{"compound": "bcc Li", "expt.": "C44 = 8.8 GPa (300 K)", "method": "r2SCAN", "C33 [GPa]": 14.6, "C44 [GPa]": 11.7, "C66 [GPa]": 11.7}
{"compound": "Ag2MoO4", "space_group": "Fd-3m", "expt.": "volume = 14.45 Å³/atom (298 K, diffraction)", "method": "vdW-DF3-opt2", "atomic volume [Å³ per atom]": 14.3}
{"compound": "inverse spinel CoGa2O4", "space_group": "#74", "method": "PBE", "atomic volume [Å³ per atom]": 10.6}
{"compound": "ilmenite CoTiO3", "expt.": "a = 5.044, c = 13.961 Å (ilmenite)", "method": "optB86b-vdW", "unit-cell edge length a [angstrom]": 5.025, "lattice parameter c [angstrom]": 13.883}
{"compound": "hexagonal Cr2GaC", "space_group": "#194", "method": "revPBE+D3", "atomic volume [Å³ per atom]": 10.7}
{"compound": "monoclinic In6S7", "space_group": "#11", "expt.": "a = 9.09, b = 3.887 Å (crystal structure determination, on the paper's own axes)", "method": "PBE", "unit-cell edge length a [angstrom]": 9.255, "unit cell dimension b [angstrom]": 3.946, "lattice parameter c [angstrom]": 17.595, "unit-cell angle β [°]": 102.23}
{"compound": "cadmoindite (CdIn2S4)", "expt.": "volume = 22.48 Å³/atom (diffraction)", "method": "r2SCAN", "atomic volume [Å³ per atom]": 23.2}
{"compound": "LuMnO3", "space_group": "P63cm", "expt.": "volume = 11.98 Å³/atom (diffraction)", "method": "RPBE", "atomic volume [Å³ per atom]": 12.5}